Benchmark for C8H5FeNO2S (P21/m)

### Volume
| source | value | notes |
|---|---|---|
| experiment | 12.27 Å³/atom | 100 K, diffraction |
| r2SCAN+rVV10 | 11.77 Å³/atom | calculated |